DFT results

Q: What does PW91+SOC give for LaSe [Fm-3m] (on the lattice of LaTe)?
A: The D(E) averaged from about 0.2 eV below to about 0.2 eV above E_F is 0.888 states/eV per atom and the Fermi velocity averaged over the Fermi surface is 4.769 10⁵ m/s.

Task: estimate the PBE result for LiTlSnSb2 [P-4m2].
Answer: E_f -0.08 eV/atom

Q: What does LDA (VWN)+U give for CdNiO2 [No. 166] ((0001) plane strained biaxially by -1.2%)?
A: The net magnetic moment μ is 0.00 μB per atom.

Q: What does PBEsol give for HfZrO4 [No. 115] (uniaxially strained by +1.6% along [001])?
A: The lowest optical-branch frequency at the BZ center (negative for an imaginary mode) is 85.19 cm⁻¹ and the ⟨ε_∞⟩ is 5.329.

Task: estimate the PBEsol result for TiTa2Al9 [No. 69] ((001) plane strained biaxially by +1.5%).
Answer: maximum distance from Ti to its first-shell neighbors 2.893 Å and relative change in the (001) interplanar spacing -0.366 %

Task: estimate the r²SCAN result for Ta2VC3 [No. 164].
Answer: D(E) averaged from about 0.2 eV below to about 0.2 eV above E_F 0.386 states/eV per atom

Task: estimate the PBE+U result for Sr2Fe2F9 [No. 4].
Answer: net magnetic moment μ 0.08 μB per atom

Task: estimate the rVV10 result for InGa3S4 [No. 156].
Answer: elastic constant C13 13.14 GPa, elastic constant C33 40.03 GPa, elastic constant C44 10.53 GPa and Poisson's ratio (Voigt–Reuss–Hill average) 0.258

Q: What does PBEsol give for CdZn4SSe4 [No. 44]?
A: The volume is 22.8 A^3/atom.

When HgI2 (P42/nmc) is measured, the volume is 39.46 Å³/atom (diffraction).
Task: estimate the LDA result for alpha-HgI2 [No. 137].
Answer: volume 38.3 A^3/atom

Q: What does GFN1-xTB (tight binding) give for WMoS4 [No. 6]?
A: The volume is 17.2 A^3/atom.

Q: What does LDA give for Hg4SSe3 [No. 8]?
A: The compression modulus is 58 GPa.

Task: estimate the MACE-MPA-0 (machine-learned potential) result for ScAlN2 [R-3m].
Answer: volume 10.0 A^3/atom

Q: What does MACE-MPA-0 (machine-learned potential) give for InAl5PAs5 [No. 8]?
A: The Debye temperature Θ_D from the average sound velocity is 341.5 K.

Q: What does PBEsol give for CoNiC2O6 [No. 148]?
A: The maximum atom-resolved spin moment is 2.494 μB.

Q: What does PBE give for TiNbVN3 [No. 15]?
A: The E_f is -1.21 eV/atom.